Computed values

Calculations on H in Pa$\bar{3}$ (at 3 GPa) with rVV10 (remark: without LO-TO splitting) yield a highest Γ-point phonon frequency of 4368 cm^-1. In experiments on H2 (P63/mmc) at ambient pressure, the highest zone-centre phonon is 4150 cm⁻¹ (coherent Raman spectroscopy of the Q1(0) vibron).
With rVV10, we obtain for NbHfZr$_{2}$Se$_{8}$ in C2/m (biaxially strained by +2% in the (100) plane, cell otherwise fixed) (remark: without LO-TO splitting) a highest Γ-point phonon frequency of 236 cm^-1.
Calculations on Ti3Sn in Pm-3m with DFT (PBEsol) (remark: without LO-TO splitting) yield a highest Γ-point phonon frequency of 247 cm^-1.
With hybrid DFT (HSE06), we obtain for Ta2Zr3 in Fmmm (on the lattice of Ta2Nb3) (remark: without LO-TO splitting) a highest Γ-point phonon frequency of 182 cm^-1.
Calculations on Sn$_{4}$O$_{5}$ in I4/m with DFT (r2SCAN) (remark: without LO-TO splitting) yield a highest Γ-point phonon frequency of 424 cm^-1.
Calculations on NbAs in I4$_{1}$md ((100)-plane biaxial strain: +2.4%) with SOGGA11 (remark: without LO-TO splitting) yield a highest Γ-point phonon frequency of 249 cm^-1. When unstrained NbAs (non-centrosymmetric body-centred tetragonal (NbAs type), I41md) is measured, the highest zone-centre phonon is 268.2 cm⁻¹ (single crystal, 300 K, polarized micro-Raman).
With HISS+SOC, we obtain for MoZn2Al in P4/mmm (remark: without LO-TO splitting) a highest Γ-point phonon frequency of 340 cm^-1.
With MACE-MPA-0 (machine-learned potential), we obtain for Al$_{2}$NiFe in P4/mmm (in the FePdAl$_{2}$ lattice) (remark: without LO-TO splitting) a highest Γ-point phonon frequency of 233 cm^-1.
Calculations on InSc$_{6}$N$_{7}$ in R$\bar{3}$ with DFT (PBEsol) (remark: without LO-TO splitting) yield a highest Γ-point phonon frequency of 581 cm^-1.
With DFT (PBEsol), we obtain for CuCaSi$_{3}$ in I4mm (remark: without LO-TO splitting) a highest Γ-point phonon frequency of 398 cm^-1.
Calculations on Cu$_{7}$Si in Fm$\bar{3}$m (uniaxially strained by +1% along [110]) with PET-OMAD-S (machine-learned potential) (remark: without LO-TO splitting) yield a highest Γ-point phonon frequency of 277 cm^-1.
With DFT (r2SCAN), we obtain for Hg$_{3}$STe$_{2}$ in P3m1 (remark: without LO-TO splitting) a highest Γ-point phonon frequency of 237 cm^-1.
Calculations on BiTaNa$_{2}$O$_{6}$ in R3 ((10$\bar{1}$0)-plane biaxial strain: +0.8%) with DFT (PBEsol) (remark: without LO-TO splitting) yield a highest Γ-point phonon frequency of 792 cm^-1.
With DFT (r2SCAN), we obtain for Ni$_{2}$In$_{2}$Te in P$\bar{6}$m2 (remark: without LO-TO splitting) a highest Γ-point phonon frequency of 286 cm^-1.
Calculations on Zn$_{2}$CdS$_{2}$Se in C222 ((001)-plane biaxial strain: +1.5%) with HISS (remark: without LO-TO splitting) yield a highest Γ-point phonon frequency of 322 cm^-1.
With r2SCAN+D3(BJ), we obtain for Hf$_{2}$S$_{3}$Te in Pm (remark: without LO-TO splitting) a highest Γ-point phonon frequency of 321 cm^-1.
Calculations on SnMgPb$_{2}$Se$_{4}$ in P2/m with DFT (PBEsol) (remark: without LO-TO splitting) yield a highest Γ-point phonon frequency of 183 cm^-1.
Calculations on Zn$_{4}$MgS$_{4}$Se in R3m with DFT (r2SCAN) (remark: without LO-TO splitting) yield a highest Γ-point phonon frequency of 392 cm^-1.
With r2SCAN+D3(BJ), we obtain for Hf3Zr2S6Se4 in P3m1 (at 1 GPa) (remark: without LO-TO splitting) a highest Γ-point phonon frequency of 349 cm^-1.
With hybrid DFT (HSE06), we obtain for InZrLu$_{2}$ in P4/mmm (in the Sc$_{2}$ZrIn lattice) (remark: without LO-TO splitting) a highest Γ-point phonon frequency of 172 cm^-1.
Calculations on LaNa$_{2}$KI$_{6}$ in R3 ((0001)-plane biaxial strain: +1%) with DFT (r2SCAN) (remark: without LO-TO splitting) yield a highest Γ-point phonon frequency of 147 cm^-1.
Calculations on PdBaAs in P$\bar{6}$m2 with hybrid DFT (HSE06) (remark: without LO-TO splitting) yield a highest Γ-point phonon frequency of 203 cm^-1.
Calculations on Al$_{2}$Au$_{2}$Se$_{3}$Te in C2 with DFT (r2SCAN) (remark: without LO-TO splitting) yield a highest Γ-point phonon frequency of 365 cm^-1.
Calculations on HfSn2GeO8 in Cmm2 with SevenNet-l3i5 (machine-learned potential) (remark: without LO-TO splitting) yield a highest Γ-point phonon frequency of 753 cm^-1.